Task: estimate the HSE06 hybrid DFT result for a neutral Ti vacancy in MgTiPd [P4/nmm] (54-atom cell, from the pure elements) (remark: doubtful: it includes the strain energy of another functional's geometry).
Answer: ΔEf 3.81 eV

Q: What does B3PW91 give for Ca3SrSiGe [Pm, no. 6] (remark: doubtful: it includes the strain energy of another functional's geometry)?
A: The enthalpy of mixing ΔH_mix from the Pmc21 end members SrCa3Ge2 and SrCa3Si2 is 0.077 meV/atom.

Task: estimate the DFT (PBEsol) result for ZnAu4Mg3 [P4/mmm, no. 123].
Answer: enthalpy of formation -0.51 eV/atom

Q: What does HSE06 hybrid DFT give for Bi at the Te position (site 1 of 5) in HgPb7Te8 [Pmmm, no. 47] (1 of 16 replaced)?
A: The calculated gap between the highest occupied and lowest unoccupied levels is 0.000 eV.

Task: estimate the rMS-RPBEl result for Gd substituting for Y in ThSi2-type YSi2 [I41/amd] (1 in 10) (remark: doubtful: it includes the strain energy of another functional's geometry).
Answer: substitution energy -0.06 eV

Q: What does r2SCAN+SOC give for Hf at the Mo position in cubic perovskite MoBaO3 [Pm-3m, no. 221] (1 of 8 replaced)?
A: The density of states within about 0.4 eV of the Fermi energy is 0.378 states/eV per atom.

Task: estimate the DFT-LDA result for the (001) surface of ZnO [Pnma] (7.8 Å film).
Answer: VBM depth below vacuum 5.75 eV
When ZnO (P63mc) is measured, the ionisation energy is 7.82 eV (photothreshold).

Q: What does DFT (PBEsol) give for a neutral Ni monovacancy in In2AgNi3 [P-6m2, no. 187] (36-atom cell, μi = μi(pure element))?
A: The ΔEf is 1.03 eV.

Q: What does r2SCAN+rVV10 give for Co substituting for Zn in zinc-blende ZnS [F-43m] (25% Co)?
A: The M_tot per cell is 3 μB and the maximum atom-resolved spin moment is 2.418 μB.

Task: estimate the r2SCAN meta-GGA result for a thin film exposing the (100) face of Nb2Se (about 14 Å thick, with antimony in place of the outermost niobium).
Answer: density of states within about 0.2 eV of the Fermi energy 0.402 states/eV per atom

Task: estimate the optPBE-vdW result for neutral Hf on the Ga site in Ga2WHf2 [P4/mbm, no. 127] (30-atom supercell).
Answer: density of states within about 0.4 eV of the Fermi energy 0.598 states/eV per atom

Task: estimate the r2SCAN meta-GGA result for Ga4BiTi7N4 [P-3m1, no. 164] (two solute atoms far from each other).
Answer: density of states within about 0.4 eV of the Fermi energy 0.449 states/eV per atom and E_int of the pair (< 0 for attraction) 0.071 eV

Task: estimate the PET-MAD-S 1.6 (machine-learned potential) result for TiZrHfS4Se2 [Cm, no. 8] (remark: doubtful: it includes the strain energy of another functional's geometry).
Answer: enthalpy of formation -1.63 eV/atom

Task: estimate the SCAN+rVV10 result for nickel aluminate spinel (remark: doubtful: the run may have ended in a false, metastable or unconverged electronic or spin state).
Answer: degree of spin polarisation around EF -100 %

Q: What does mTASK give for a (111) slab of ceria (CeO2) (9.3 Å slab)?
A: The VBM depth below vacuum is 6.18 eV.
As measured, CeO2 (Fm-3m) has an ionisation energy of 7.7 eV (film, (111) face, photoelectron spectroscopy).

Task: estimate the r2SCAN+SOC result for a (110)-oriented Mg3Ba surface [Fm-3m, no. 225] (5.5 Å slab) (remark: doubtful).
Answer: density of states within about 0.2 eV of the Fermi energy 0.886 states/eV per atom